Relaxed structures from a DFT study of Mn on Ti's site in BaTiO3 (R3m)

They can include metastable forms and reference structures, such as a clean host or a free molecule. Learned potentials proposed many of the starting structures, and made any amorphous part.

A periodic cell (12 Ba, 1 Mn, 36 O and 11 Ti atoms, charge -3, net moment 4 μB), relaxed in DD-RSH-CAM with forces of up to 0.16 eV/Å left:
60
Lattice="-5.6797 6.5584 -4.6628 2.8399 8.198 4.6628 5.6797 6.5584 -4.6628" pbc="T T T"
Ba 0.008 9.843 -6.97
O 1.55 12.216 -7.013
O 2.853 9.765 -6.884
O 1.484 17.251 -6.902
Ti -2.832 8.193 -5.811
Mn 0.006 13.119 -5.794
Ba 5.673 6.555 -4.651
O -2.814 6.473 -4.572
Ba 0.018 6.545 -4.626
O 2.816 6.563 -4.617
O 4.303 9.056 -4.593
Ba 2.859 11.486 -4.643
O -1.358 9.039 -4.515
O 1.406 9.022 -4.538
O 0.012 11.37 -4.491
O 1.505 14.015 -4.512
O 4.219 13.979 -4.541
O 2.843 16.393 -4.541
Ti 2.819 14.794 -3.556
Ti 0.041 9.822 -3.539
Ti 5.635 9.784 -3.522
O 2.805 3.353 -2.37
O 4.159 5.696 -2.391
O 5.704 8.348 -2.379
Ba 0.007 3.294 -2.333
Ba -2.826 8.188 -2.31
Ba 2.84 8.201 -2.309
O 4.24 10.686 -2.284
Ba 0.005 13.119 -2.312
Ba 5.673 13.107 -2.336
O 1.421 15.603 -2.252
O -1.367 5.752 -2.229
O 1.367 5.777 -2.243
O 0.001 8.165 -2.2
O -1.457 10.666 -2.202
O 1.445 10.655 -2.23
O -2.839 13.059 -2.211
O 2.823 13.098 -2.236
O 4.274 15.612 -2.214
Ti -2.834 11.48 -1.253
Ti 0.032 6.532 -1.19
Ti 2.839 11.553 -1.173
Ti 5.674 16.347 -1.237
O 1.423 2.5 0.041
Ba 2.835 4.928 -0.002
Ba 0.018 9.831 -0.001
Ba 5.667 9.86 0.004
O 4.213 12.277 0.005
O 7.068 12.307 0.05
O 0.008 4.946 0.061
O 1.409 7.378 0.102
O 4.151 7.411 0.127
O 2.818 9.794 0.085
O -1.375 12.288 0.087
O 1.45 12.266 0.052
Ti 2.893 8.245 1.116
Ti -0.067 13.144 1.144
Ti 5.776 13.089 1.173
O 1.359 9.022 2.445
O 4.159 8.98 2.353

A periodic cell (12 Ba, 1 Mn, 36 O and 11 Ti atoms, charge +3), relaxed in DD-RSH-CAM with forces of up to 0.13 eV/Å left:
60
Lattice="-5.6797 6.5584 -4.6628 2.8399 8.198 4.6628 5.6797 6.5584 -4.6628" pbc="T T T"
O 1.61 12.193 -7.099
O 1.432 17.198 -6.954
O 2.887 9.75 -6.888
O -2.807 9.793 -6.908
Ba -0.025 9.927 -6.926
O -1.189 12.438 -6.702
O -0.034 14.485 -6.729
Ti -3.01 8.255 -5.837
Ti 2.831 8.388 -5.72
Mn -0.269 13.271 -5.569
O -0.018 11.755 -4.78
O 1.141 13.801 -4.806
Ba 2.735 11.555 -4.675
Ba -0.059 6.584 -4.639
Ba 5.637 6.58 -4.581
O -4.235 8.994 -4.622
O 1.479 9.03 -4.626
O 4.295 9.023 -4.593
O -1.316 9.057 -4.568
O -1.394 13.918 -4.621
O 2.851 16.284 -4.591
O 1.474 18.811 -4.623
O 2.884 6.475 -4.527
Ti 5.608 10.051 -3.541
Ti -0.125 9.681 -3.335
Ti 2.925 14.96 -3.314
O -1.328 10.631 -2.358
O 1.479 15.511 -2.359
Ba -0.048 3.316 -2.338
O 1.522 5.698 -2.292
O -1.291 5.777 -2.254
Ba -2.953 8.187 -2.283
O 0.022 8.196 -2.269
Ba 2.789 8.227 -2.298
O 4.353 10.585 -2.337
O 1.471 10.667 -2.308
Ba -0.044 13.141 -2.258
O 2.852 13.057 -2.316
Ba 5.641 13.165 -2.277
O 4.25 15.583 -2.269
O -2.837 13.053 -2.232
O -1.385 15.595 -2.24
Ti 2.689 11.552 -1.235
Ti -0.154 6.587 -1.124
Ti -2.956 11.59 -1.144
O -1.39 7.338 -0.003
Ba -0.051 9.894 0.037
O 1.496 12.248 -0.04
O -1.381 12.269 0.012
O 4.284 12.3 0.047
O 0.05 14.73 0.015
O 0.003 4.923 0.057
Ba 2.8 4.887 0.054
O 1.475 7.4 0.12
O 2.853 9.763 0.101
Ba 5.674 9.903 0.06
Ti 5.459 13.131 1.105
Ti -0.11 13.192 1.073
Ti 2.602 8.335 1.232
O 1.42 9.001 2.402

A periodic cell (12 Ba, 1 Mn, 36 O and 11 Ti atoms, charge +3, net moment 2 μB), relaxed in DD-RSH-CAM with forces of up to 0.10 eV/Å left:
60
Lattice="-5.6797 6.5584 -4.6628 2.8399 8.198 4.6628 5.6797 6.5584 -4.6628" pbc="T T T"
O 1.384 12.334 -6.973
O 1.452 17.221 -6.955
O -2.831 9.776 -6.911
Ba -0.03 9.803 -6.95
O 2.825 9.793 -6.886
O 0.049 14.648 -6.892
O -1.276 12.298 -6.849
Ti -3.013 8.293 -5.857
Ti 2.792 8.364 -5.722
Mn 0.068 13.154 -5.721
O -1.317 13.897 -4.814
O 2.865 6.488 -4.594
Ba -0.074 6.602 -4.609
O -4.225 8.989 -4.609
O 1.5 8.995 -4.631
O 4.292 9.009 -4.649
O -1.293 9.142 -4.55
Ba 2.838 11.505 -4.612
O 0.079 11.593 -4.626
O 1.336 13.784 -4.627
O 2.799 16.279 -4.558
O 1.462 18.815 -4.622
O -2.84 6.513 -4.545
Ti 5.633 10.011 -3.553
Ti -3.029 5.025 -3.514
Ti -0.111 9.755 -3.286
Ti 2.816 14.901 -3.329
O 4.385 10.542 -2.365
Ba -0.077 3.328 -2.338
O 1.546 5.706 -2.325
Ba -2.855 8.236 -2.26
O 0.021 8.209 -2.264
Ba 2.802 8.23 -2.296
O -1.349 10.632 -2.27
O 1.451 10.676 -2.282
O 2.842 13.049 -2.262
Ba -0.089 13.184 -2.267
Ba 5.62 13.175 -2.291
O 1.446 15.529 -2.284
O 4.204 15.553 -2.29
O -1.349 5.782 -2.226
O -2.832 13.043 -2.235
O -1.384 15.6 -2.242
Ti -2.994 11.571 -1.169
Ti 2.643 11.577 -1.154
Ti -0.141 6.6 -1.113
Ba 8.449 14.786 -0.058
O 0.035 4.912 0.041
O -1.353 7.332 0.006
O 1.431 12.278 0.003
O 4.266 12.293 0.048
Ba 2.814 4.949 0.063
O 1.478 7.393 0.066
O 2.84 9.8 0.062
Ba -0.089 9.893 0.094
Ba 5.638 9.86 0.061
O -1.403 12.328 0.111
Ti 2.649 8.321 1.136
Ti 5.474 13.148 1.076
O 1.455 8.988 2.313

A periodic cell (12 Ba, 36 O and 12 Ti atoms), relaxed in HSE06 with forces of up to 0.11 eV/Å left:
60
Lattice="-5.6797 6.5584 -4.6628 2.8399 8.198 4.6628 5.6797 6.5584 -4.6628" pbc="T T T"
O -2.805 9.786 -6.886
O 2.874 9.775 -6.883
Ba -0.05 9.872 -6.949
O -1.356 12.302 -6.886
O 1.49 12.26 -6.95
O 0.036 14.701 -6.886
O 1.484 17.22 -6.884
Ti -2.975 8.275 -5.813
Ti 2.707 8.277 -5.812
Ti -0.135 13.194 -5.814
O -2.804 6.508 -4.556
Ba -0.052 6.589 -4.619
Ba 5.627 6.584 -4.611
O -4.195 8.983 -4.616
O -1.355 9.028 -4.554
O 1.483 8.984 -4.614
O 4.319 9.022 -4.552
O 0.037 11.423 -4.556
Ba 2.789 11.51 -4.618
O -1.35 13.902 -4.612
O 1.488 13.945 -4.553
O 2.875 16.343 -4.555
O 1.486 18.817 -4.617
O 2.871 6.5 -4.548
Ti -2.971 4.997 -3.488
Ti 2.703 4.992 -3.48
Ti -0.132 9.916 -3.484
Ti 5.544 9.915 -3.479
Ti 2.711 14.84 -3.478
Ba -0.053 3.309 -2.281
O 1.483 5.703 -2.281
Ba -2.892 8.226 -2.283
Ba 2.789 8.224 -2.278
O -1.354 10.623 -2.288
O 4.324 10.617 -2.28
Ba -0.047 13.147 -2.282
Ba 5.629 13.145 -2.279
O 1.485 15.544 -2.287
O -1.353 5.746 -2.22
O 0.035 8.139 -2.221
O 1.484 10.661 -2.222
O -2.804 13.063 -2.224
O 2.876 13.056 -2.218
O -1.357 15.584 -2.222
O 4.318 15.579 -2.225
Ti -0.132 6.637 -1.152
Ti -2.972 11.554 -1.152
Ti 2.706 11.551 -1.151
Ba 2.789 4.949 0.048
O -1.356 7.342 0.05
Ba -0.051 9.865 0.045
O 1.484 12.26 0.049
O 0.033 4.858 0.113
O 1.486 7.382 0.112
O 2.874 9.783 0.112
Ba 5.63 9.865 0.05
O -1.354 12.303 0.107
O 4.322 12.3 0.113
Ti 2.703 8.274 1.184
O 1.484 8.981 2.38

A periodic cell (12 Ba, 1 Mn, 36 O and 11 Ti atoms, charge +3, net moment 6 μB), relaxed in HSE06:
60
Lattice="-5.6797 6.5584 -4.6628 2.8399 8.198 4.6628 5.6797 6.5584 -4.6628" pbc="T T T"
Ba -0.017 9.855 -6.952
O 1.437 17.196 -6.95
O -2.79 9.836 -6.92
O 2.859 9.783 -6.883
O -1.29 12.326 -6.915
O 1.438 12.275 -6.924
O -0.074 14.549 -6.794
Ti -2.994 8.299 -5.853
Mn 0.071 13.031 -5.807
Ti 2.8 8.368 -5.719
Ba 5.651 6.588 -4.657
O -1.27 13.835 -4.719
O 1.38 13.848 -4.673
O 1.477 18.805 -4.673
O 2.882 6.504 -4.558
Ba -0.065 6.605 -4.603
O -4.214 8.992 -4.637
O 1.484 9.012 -4.633
O 4.283 9.014 -4.603
O -1.347 9.076 -4.569
Ba 2.822 11.499 -4.621
O 0.029 11.585 -4.633
O 2.806 16.269 -4.59
O -2.829 6.504 -4.55
Ti -2.973 4.994 -3.523
Ti 5.58 10.008 -3.51
Ti -0.155 9.824 -3.401
Ti 2.866 14.923 -3.312
Ba -0.059 3.328 -2.318
O 1.477 5.716 -2.32
Ba -2.888 8.22 -2.32
O 0.001 8.225 -2.282
Ba 2.774 8.235 -2.284
O -1.365 10.642 -2.311
O 4.33 10.62 -2.334
O 1.468 10.683 -2.251
O -2.811 13.067 -2.279
O 2.823 13.076 -2.288
Ba 5.623 13.165 -2.286
O 1.467 15.541 -2.294
O 4.236 15.572 -2.277
O -1.359 5.777 -2.232
Ba -0.055 13.158 -2.244
O -1.365 15.603 -2.247
Ti -2.997 11.564 -1.188
Ti 2.674 11.565 -1.181
Ti -0.157 6.644 -1.148
Ba 2.774 4.939 0.029
O -1.361 7.349 0.019
Ba -0.065 9.888 0.041
O 1.445 12.277 0.025
O 0.008 4.889 0.07
O 1.47 7.397 0.085
O 2.879 9.762 0.081
Ba 5.64 9.886 0.053
O -1.376 12.311 0.101
O 4.278 12.311 0.053
Ti 5.468 13.171 1.123
Ti 2.627 8.308 1.206
O 1.437 9 2.359

A periodic cell (12 Ba, 1 Mn, 36 O and 11 Ti atoms, charge +2, net moment 5 μB), relaxed in HSE06 with forces of up to 0.21 eV/Å left:
60
Lattice="-5.6797 6.5584 -4.6628 2.8399 8.198 4.6628 5.6797 6.5584 -4.6628" pbc="T T T"
O 2.829 9.832 -6.875
O -2.82 9.852 -6.885
O 0.003 14.546 -6.878
O 1.447 17.232 -6.884
O -1.309 12.403 -6.781
O 1.309 12.407 -6.779
Mn -0.001 13.169 -5.642
O -0.002 11.566 -4.694
Ba 0.007 16.385 -4.683
O 1.376 9.051 -4.561
O 4.304 9.054 -4.56
Ba -2.837 11.474 -4.629
Ba 2.838 11.476 -4.646
O -1.393 13.957 -4.553
O 1.394 13.953 -4.551
O 4.208 13.97 -4.563
O -2.853 6.513 -4.508
O 2.857 6.513 -4.518
O -1.38 9.059 -4.546
O 2.836 16.342 -4.544
O 1.384 18.879 -4.536
Ti 5.677 9.873 -3.645
Ti 2.858 14.767 -3.612
Ti 0 9.693 -3.523
Ba 5.69 13.13 -2.351
Ba -2.84 8.211 -2.329
O -0.002 8.227 -2.286
Ba 2.84 8.195 -2.334
O 1.452 10.678 -2.258
Ba -0.009 13.112 -2.326
Ba 2.84 18.01 -2.33
O -1.378 5.762 -2.222
O 1.373 5.769 -2.223
O 4.241 10.649 -2.248
O -1.454 10.696 -2.231
O -2.842 13.079 -2.219
O 2.847 13.059 -2.237
O -1.374 15.619 -2.21
O 1.382 15.609 -2.205
O 4.296 15.595 -2.227
Ti -0.002 6.482 -1.276
Ti -2.845 11.486 -1.282
Ti 2.845 11.46 -1.323
Ti 0.005 16.403 -1.284
Ti 5.683 16.406 -1.284
Ba -0.005 9.826 -0.018
Ba 2.842 14.738 -0.031
O 1.378 2.508 0.12
O -0.001 4.923 0.071
O 1.475 7.407 0.105
O 2.848 9.783 0.105
O -1.375 12.318 0.139
O 1.405 12.297 0.079
O 4.285 12.299 0.074
Ti 2.82 8.21 1.05
Ti 0.064 13.064 1.008
Ti 5.626 13.058 1.005
Ba 2.849 11.45 2.306
O 1.388 9.052 2.425
Ba 2.843 8.198 4.64

A periodic cell (12 Ba, 1 Mn, 36 O and 11 Ti atoms, charge +1, net moment 2 μB), relaxed in HSE06 with forces of up to 0.12 eV/Å left:
60
Lattice="-5.6797 6.5584 -4.6628 2.8399 8.198 4.6628 5.6797 6.5584 -4.6628" pbc="T T T"
Ba 0.001 9.847 -6.995
O -2.856 9.78 -6.867
O 2.841 9.81 -6.884
O 1.437 17.23 -6.885
O -1.352 12.315 -6.814
O 1.306 12.381 -6.843
O -0.004 14.626 -6.813
Mn -0.032 12.98 -5.761
Ba -2.821 11.456 -4.675
Ba 2.795 11.476 -4.694
Ba 2.832 21.279 -4.654
O 1.37 9.041 -4.558
O -0.005 11.506 -4.61
O -1.413 13.947 -4.591
O 4.227 13.956 -4.569
O 2.83 16.338 -4.557
Ba 0.026 16.401 -4.636
O -2.838 6.51 -4.542
O 2.85 6.508 -4.542
O -4.329 9.014 -4.491
O -1.38 9.033 -4.545
O 4.291 9.048 -4.543
O 1.441 13.93 -4.541
O 1.389 18.865 -4.54
Ti -0.006 9.725 -3.568
Ti 5.653 9.912 -3.646
Ti 2.839 14.74 -3.628
Ba 2.837 8.151 -2.354
Ba -2.848 8.176 -2.328
O 0 8.198 -2.269
Ba 0.001 13.09 -2.342
Ba 5.691 13.131 -2.341
O -1.384 5.766 -2.227
O 1.372 5.765 -2.225
O 4.268 10.618 -2.224
O -1.454 10.678 -2.231
O 1.474 10.663 -2.23
O 2.869 13.037 -2.221
O -2.836 13.071 -2.226
O -1.382 15.571 -2.216
O 1.38 15.58 -2.214
O 4.304 15.587 -2.222
Ti -0.011 6.521 -1.291
Ti 2.854 11.438 -1.303
Ti -2.842 11.463 -1.298
Ti -0.002 16.351 -1.277
Ti 5.687 16.385 -1.298
Ba -0.005 9.822 -0.014
Ba 2.851 14.721 -0.04
O -0.005 4.912 0.07
O 1.473 7.399 0.1
O 2.863 9.784 0.106
O -1.382 12.307 0.115
O 1.384 12.304 0.105
O 4.313 12.3 0.116
Ti 2.848 8.181 1.036
Ti 0.014 13.076 1.031
Ti 5.677 13.087 1.048
Ba 2.846 11.441 2.308
O 1.391 9.037 2.432

A periodic cell (12 Ba, 1 Mn, 36 O and 11 Ti atoms, charge +1, net moment 4 μB), relaxed in HSE06 with forces of up to 0.17 eV/Å left:
60
Lattice="-5.6797 6.5584 -4.6628 2.8399 8.198 4.6628 5.6797 6.5584 -4.6628" pbc="T T T"
Ba -0.008 13.094 -9.307
O -2.85 9.776 -6.885
O 2.835 9.841 -6.879
O 1.443 17.221 -6.885
O -1.403 12.297 -6.791
O 1.236 12.466 -6.827
O 0.054 14.519 -6.825
Mn -0.114 13.026 -5.727
Ba -2.843 11.452 -4.675
Ba 2.807 11.491 -4.674
Ba 0.022 16.373 -4.663
O 1.379 9.046 -4.559
O -0.005 11.479 -4.592
O -1.431 13.921 -4.568
O 4.221 13.954 -4.576
O 2.833 16.341 -4.554
O -2.823 6.503 -4.535
O 2.848 6.509 -4.549
O -1.372 9.04 -4.544
O 4.301 9.043 -4.549
O 1.431 13.934 -4.505
O 1.396 18.868 -4.54
Ti 5.67 9.903 -3.663
Ti -0.004 9.757 -3.584
Ti 2.829 14.746 -3.624
Ba 2.857 8.149 -2.352
Ba -2.846 8.193 -2.333
O 0.004 8.189 -2.264
Ba 0 13.091 -2.336
Ba 5.684 13.127 -2.345
Ba 2.825 18.036 -2.343
O -1.404 5.758 -2.233
O 1.354 5.76 -2.228
O 4.275 10.607 -2.233
O -1.456 10.682 -2.224
O 1.481 10.659 -2.232
O 2.881 13.032 -2.219
O -2.848 13.069 -2.223
O -1.378 15.568 -2.219
O 1.396 15.584 -2.207
O 4.31 15.602 -2.222
Ti -0.019 6.535 -1.304
Ti 2.868 11.427 -1.309
Ti -2.846 11.466 -1.29
Ti -0.004 16.36 -1.284
Ti 5.686 16.397 -1.291
Ba -0.01 9.812 -0.023
Ba 2.865 14.736 -0.041
O 1.375 2.473 0.13
O -0.013 4.905 0.073
O 1.466 7.397 0.105
O 2.863 9.775 0.108
O -1.368 12.31 0.131
O 1.413 12.287 0.088
O 4.319 12.295 0.111
Ti 0.069 13.061 1.004
Ti 5.68 13.087 1.046
Ti 2.825 8.186 1.052
Ba 2.863 11.441 2.311
O 1.389 9.051 2.425

A periodic cell (12 Ba, 1 Mn, 36 O and 11 Ti atoms, charge -3, net moment 4 μB), relaxed in HSE06 with forces of up to 0.12 eV/Å left:
60
Lattice="-5.6797 6.5584 -4.6628 2.8399 8.198 4.6628 5.6797 6.5584 -4.6628" pbc="T T T"
Ba -0.004 13.114 -9.306
Ba 0.005 9.837 -6.975
O 1.537 12.204 -7.027
O 2.862 9.772 -6.906
O 1.457 17.269 -6.913
Mn 0.006 13.113 -5.817
O -2.806 6.465 -4.589
Ba 0.013 6.549 -4.645
O 2.817 6.564 -4.626
O -1.423 9.001 -4.592
O 1.384 9.01 -4.573
O 4.268 9.058 -4.598
Ba 2.845 11.484 -4.65
O 1.52 13.985 -4.553
O 4.264 13.964 -4.589
O 2.857 16.401 -4.598
O -0.016 11.355 -4.523
Ti 2.793 14.818 -3.561
Ti 0.053 9.821 -3.529
Ti 5.639 9.771 -3.527
O 2.819 3.342 -2.368
O 4.151 5.696 -2.387
O 5.675 8.343 -2.358
Ba 0.009 3.286 -2.334
O -1.378 5.742 -2.257
O 1.365 5.779 -2.256
Ba -2.847 8.183 -2.328
Ba 2.833 8.189 -2.323
O 1.406 10.622 -2.273
O 4.224 10.679 -2.274
Ba 0.009 13.121 -2.323
O 2.838 13.067 -2.257
Ba 5.669 13.111 -2.339
O 1.515 15.558 -2.328
O -0.023 8.175 -2.244
O -1.472 10.667 -2.245
O -2.829 13.088 -2.214
O -1.415 15.582 -2.249
O 4.313 15.596 -2.248
Ti -2.845 11.475 -1.265
Ti -0.03 6.508 -1.203
Ti 2.856 11.56 -1.178
Ti -0.004 16.393 -1.165
Ti 5.688 16.351 -1.243
Ba 2.829 4.914 -0.014
O -0.014 4.983 0.044
Ba 0.01 9.828 -0.016
Ba 5.663 9.853 0.003
O 1.451 12.245 0.031
O 4.211 12.273 0.001
O 7.075 12.31 0.041
O 1.363 2.539 0.078
O 1.449 7.403 0.112
O 2.84 9.79 0.1
O -1.378 12.279 0.063
O 4.182 7.411 0.151
Ti 2.855 8.213 1.094
Ti -0.073 13.127 1.12
Ti 5.767 13.091 1.169
O 1.402 9.026 2.449

A periodic cell (12 Ba, 1 Mn, 36 O and 11 Ti atoms, charge +3, net moment 2 μB), relaxed in DD-RSH-CAM with forces of up to 0.19 eV/Å left:
60
Lattice="-5.6797 6.5584 -4.6628 2.8399 8.198 4.6628 5.6797 6.5584 -4.6628" pbc="T T T"
O 1.366 12.32 -6.98
O -2.829 9.764 -6.905
Ba -0.042 9.835 -6.911
O 2.833 9.796 -6.885
O -1.308 12.31 -6.887
O 0.056 14.648 -6.889
Ti -3.004 8.278 -5.862
Ti 2.799 8.371 -5.721
Mn 0.004 13.074 -5.724
O -1.342 13.896 -4.813
O 4.294 9.014 -4.651
O 2.861 6.493 -4.612
Ba -0.081 6.604 -4.583
O -4.229 8.982 -4.606
O 1.497 9.008 -4.63
Ba 2.828 11.491 -4.612
O 0.104 11.663 -4.626
O 1.327 13.797 -4.631
O 2.78 16.229 -4.552
O 1.459 18.819 -4.618
O -2.845 6.501 -4.541
O -1.306 9.111 -4.532
Ti 5.635 9.999 -3.562
Ti -3.038 5.013 -3.515
Ti -0.117 9.773 -3.315
Ti 2.856 14.909 -3.272
O 4.394 10.543 -2.37
Ba -0.065 3.331 -2.335
O 1.558 5.709 -2.335
Ba -2.845 8.23 -2.289
O 0.021 8.227 -2.265
Ba 2.797 8.235 -2.298
O -1.355 10.637 -2.273
O -4.216 10.663 -2.285
O 1.462 10.673 -2.263
O 2.84 13.066 -2.278
Ba -0.101 13.16 -2.272
Ba 5.633 13.162 -2.295
O 1.453 15.53 -2.255
O 4.223 15.573 -2.27
O -1.342 5.79 -2.217
O -2.84 13.043 -2.233
O -1.378 15.592 -2.247
Ti -2.996 11.569 -1.18
Ti 2.644 11.573 -1.156
Ti -0.144 6.608 -1.103
O 0.043 4.91 0.04
O -1.349 7.333 0.023
O 1.438 12.278 0.004
O 4.267 12.302 0.04
Ba 2.83 4.941 0.05
O 1.469 7.401 0.065
O 2.841 9.809 0.059
Ba -0.085 9.894 0.082
Ba 5.629 9.877 0.059
O -1.401 12.312 0.111
Ti 2.658 8.318 1.122
Ti 5.488 13.159 1.061
O 1.462 8.991 2.306
Ba 2.777 8.232 4.602

A periodic cell (12 Ba, 1 Mn, 36 O and 11 Ti atoms, charge +3, net moment 6 μB), relaxed in DD-RSH-CAM with forces of up to 0.22 eV/Å left:
60
Lattice="-5.6797 6.5584 -4.6628 2.8399 8.198 4.6628 5.6797 6.5584 -4.6628" pbc="T T T"
O 1.421 12.286 -6.96
O -2.846 9.76 -6.899
Ba -0.053 9.835 -6.92
O 2.834 9.79 -6.884
O 0.107 14.629 -6.855
O 1.458 17.234 -6.939
O -1.303 12.32 -6.843
Ti -3.016 8.262 -5.869
Mn 0.066 12.987 -5.784
Ti 2.783 8.371 -5.72
O -1.283 13.818 -4.996
Ba 5.613 6.591 -4.667
O 2.859 6.504 -4.588
Ba -0.081 6.609 -4.582
O -4.232 8.968 -4.616
O 1.488 9.009 -4.629
O 4.286 9.018 -4.625
Ba 2.844 11.487 -4.604
O 0.124 11.599 -4.635
O 1.373 13.82 -4.644
O 2.779 16.232 -4.561
O 1.463 18.822 -4.622
O -2.848 6.495 -4.549
O -1.326 9.099 -4.543
Ti -3.006 4.994 -3.529
Ti 5.62 10.003 -3.549
Ti -0.129 9.81 -3.365
Ti 2.847 14.913 -3.282
O 4.386 10.569 -2.357
Ba -0.068 3.345 -2.319
O 1.518 5.715 -2.328
Ba -2.82 8.241 -2.301
Ba 2.778 8.249 -2.291
O 0.018 8.251 -2.276
O -1.361 10.66 -2.292
Ba -0.087 13.144 -2.276
O 2.826 13.072 -2.273
Ba 5.612 13.162 -2.285
O 1.44 15.527 -2.265
O -1.397 15.562 -2.268
O 4.213 15.576 -2.267
O -1.334 5.797 -2.218
O 1.466 10.685 -2.244
O -2.837 13.075 -2.245
Ti -3 11.586 -1.192
Ti 2.646 11.569 -1.153
Ti -0.137 6.623 -1.115
Ba 2.817 4.934 0.039
O -1.338 7.341 0.024
O 1.432 12.282 0.016
O 0.039 4.91 0.05
O 1.482 7.407 0.088
O 2.847 9.803 0.09
Ba -0.095 9.892 0.056
Ba 5.632 9.893 0.053
O -1.399 12.315 0.104
O 4.267 12.307 0.053
Ti 5.472 13.18 1.087
Ti 2.608 8.345 1.2
O 1.418 9.008 2.346

A periodic cell (12 Ba, 1 Mn, 36 O and 11 Ti atoms, charge +2, net moment 1 μB), relaxed in DD-RSH-CAM:
60
Lattice="-5.6797 6.5584 -4.6628 2.8399 8.198 4.6628 5.6797 6.5584 -4.6628" pbc="T T T"
O -2.858 9.804 -6.873
O 2.835 9.814 -6.882
O 1.445 17.255 -6.89
O -1.311 12.33 -6.758
O 1.314 12.447 -6.84
O 0.002 14.693 -6.838
Mn 0.001 13.11 -5.785
Ba 2.835 11.473 -4.709
Ba 2.831 21.284 -4.664
O 0.003 11.586 -4.629
O -1.404 14.001 -4.594
O 4.206 13.961 -4.565
Ba 0.025 16.437 -4.628
O -2.82 6.524 -4.547
O 2.848 6.505 -4.53
O 1.374 9.049 -4.53
O -1.34 9.121 -4.535
O 4.309 9.075 -4.545
O 1.407 13.92 -4.536
O 2.823 16.325 -4.548
Ti 5.655 9.934 -3.659
Ti 2.842 14.743 -3.625
Ti 0.029 9.615 -3.434
Ba 2.851 8.141 -2.352
Ba 2.846 18.035 -2.355
Ba -2.835 8.189 -2.332
O 0.005 8.191 -2.259
O 1.436 10.685 -2.277
Ba 5.693 13.148 -2.339
Ba -0.021 13.15 -2.285
O -1.368 5.767 -2.224
O 1.367 5.768 -2.221
O 4.246 10.638 -2.242
O -1.445 10.69 -2.218
O 2.852 13.04 -2.229
O -2.826 13.075 -2.23
O -1.376 15.607 -2.212
O 1.371 15.605 -2.206
O 4.303 15.596 -2.22
Ti -0.001 6.465 -1.262
Ti 2.842 11.446 -1.328
Ti -2.841 11.48 -1.306
Ti -0.002 16.382 -1.282
Ti 5.681 16.395 -1.291
Ba 2.849 14.718 -0.053
Ba 2.834 4.916 -0.005
Ba -0.012 9.835 0.012
O -0.004 4.944 0.054
O 1.481 7.41 0.097
O 2.838 9.796 0.087
O -1.372 12.33 0.124
O 1.377 12.312 0.092
O 4.306 12.307 0.094
O 7.061 12.318 0.125
O 1.346 2.488 0.179
Ti 2.842 8.209 1.021
Ti 0.029 13.091 1.024
Ti 5.656 13.078 1.029
Ba 2.84 11.433 2.29
O 1.377 9.053 2.434

A periodic cell (12 Ba, 1 Mn, 36 O and 11 Ti atoms, charge +2, net moment 5 μB), relaxed in DD-RSH-CAM with forces of up to 0.15 eV/Å left:
60
Lattice="-5.6797 6.5584 -4.6628 2.8399 8.198 4.6628 5.6797 6.5584 -4.6628" pbc="T T T"
O -2.826 9.848 -6.885
O 2.837 9.826 -6.878
O -0.002 14.554 -6.85
O 1.45 17.244 -6.887
O -1.311 12.402 -6.768
O 1.307 12.402 -6.763
Mn -0.002 13.187 -5.625
O 0.001 11.575 -4.686
O 1.373 9.055 -4.562
O 4.306 9.057 -4.56
Ba -2.838 11.468 -4.627
Ba 2.838 11.476 -4.64
O 4.197 13.973 -4.563
O -2.848 6.502 -4.503
O 2.854 6.5 -4.513
O -1.371 9.065 -4.546
O -1.389 13.957 -4.547
O 1.386 13.957 -4.546
O 2.829 16.335 -4.544
Ti 5.672 9.875 -3.647
Ti 2.855 14.768 -3.613
Ti 0.004 9.693 -3.524
Ba 5.688 13.133 -2.357
Ba -2.843 8.217 -2.336
O -0.001 8.219 -2.292
Ba 2.842 8.2 -2.342
O 1.458 10.677 -2.254
O 4.238 10.658 -2.254
Ba -0.012 13.109 -2.325
Ba 2.84 18.008 -2.337
O -1.371 5.757 -2.227
O 1.362 5.766 -2.227
O -1.46 10.695 -2.226
O -2.839 13.075 -2.216
O 2.842 13.059 -2.238
O -1.366 15.622 -2.202
O 1.375 15.615 -2.203
O 4.302 15.6 -2.23
Ti -0.004 6.477 -1.282
Ti -2.847 11.486 -1.288
Ti 2.847 11.465 -1.329
Ti 0.005 16.408 -1.287
Ti 5.685 16.409 -1.294
Ba -0.008 9.822 -0.029
Ba 5.688 9.83 -0.028
Ba 2.846 14.746 -0.041
O 1.37 2.511 0.127
O -0.003 4.92 0.068
O 1.486 7.408 0.106
O 2.854 9.772 0.106
O -1.366 12.32 0.14
O 1.409 12.296 0.073
O 4.283 12.295 0.069
O 7.06 12.317 0.126
Ti 2.824 8.21 1.05
Ti 5.621 13.05 0.995
Ti 0.075 13.055 1.002
Ba 2.853 11.44 2.308
O 1.383 9.052 2.427
Ba 2.843 8.2 4.64
